1. SnHgAg₂STe₃ in Cm, monoclinic, under 6 GPa pressure: r²SCAN volume 27.3 Å³/atom
2. CoAuIn3 in P3m1, at 9 GPa: optB86b-vdW volume 18.3 Å³/atom
3. SnSrTe₂ in R3̄m, rhombohedral: mBEEF volume 35.7 Å³/atom
4. NiCu₂Y₆Mg₃ in Cmmm, orthorhombic: GGA-PBEsol volume 23.3 Å³/atom
5. wurtzite CdS in P63mc, -2% uniaxial strain along [0001]: AM05 volume 24.9 Å³/atom [experiment: unstrained CdS (P63mc): volume = 25.12 Å³/atom (diffraction)]
6. BeCdSSe in P4̄m2, tetragonal: GGA-PBEsol volume 20.4 Å³/atom
7. Y2ZnIn in P4/mmm: HSE volume 24.7 Å³/atom
8. Y₂AsBi in P4/nmm, tetragonal: LDA volume 29.6 Å³/atom
9. Ba₅Sb₂OTe in P4/mmm, tetragonal: r²SCAN volume 38.8 Å³/atom
10. LuBiO₃ in R3c, rhombohedral: GGA-PBEsol volume 14.9 Å³/atom
11. ilmenite-type ZnGeO3 in R-3, +3% biaxial strain in the (11-20) plane: PET-OMat-S (machine-learned potential) volume 10.8 Å³/atom
12. ZnO (zinc(II) oxide) in F4̄3m, cubic, uniaxial strain ε = -1.2% along [001]: PBEsol0 volume 11.5 Å³/atom [experiment: unstrained ZnO (P63mc): volume = 11.90 Å³/atom (293 K, diffraction)]
13. H4NF in P63mc, at 12 GPa: HSE volume 7.2 Å³/atom [experiment: H4NF (P63mc) at ambient pressure: volume = 10.17 Å³/atom (diffraction)]
14. Ga₂InTeSSe in Cm, monoclinic: r²SCAN+D3(BJ) volume 27.6 Å³/atom
15. InAl3P4 in P-4m2, at 1 GPa: WC volume 21.3 Å³/atom
16. ordered W₀.₅Mo₀.₅Rh in Pmm2, orthorhombic: TM volume 14.6 Å³/atom
17. NbNi3 in Pm-3n: r²SCAN+rVV10 volume 12.2 Å³/atom [experiment: NbNi3 (Pmmn): volume = 12.32 Å³/atom (diffraction)]
18. HfGa₂MgO₆ in R3, rhombohedral: r²SCAN volume 10.5 Å³/atom
19. InGaZnO4 in R3m, +1% biaxial strain in the (0001) plane: r²SCAN volume 11.8 Å³/atom
20. Mo₂WSTe₅ in Cm, monoclinic: r²SCAN+rVV10 volume 24.8 Å³/atom
21. Ca2TiO4 in I4/mmm: M06-SX volume 12.5 Å³/atom
22. Sn₂CuAuPt₄ in Amm2, orthorhombic: r²SCAN+rVV10 volume 16.2 Å³/atom
23. TiAu₂BaTe₄ in I222, orthorhombic: r²SCAN volume 34.0 Å³/atom
24. GeSc₄STe₆ in P3̄m1, trigonal: r²SCAN+rVV10+SOC volume 27.8 Å³/atom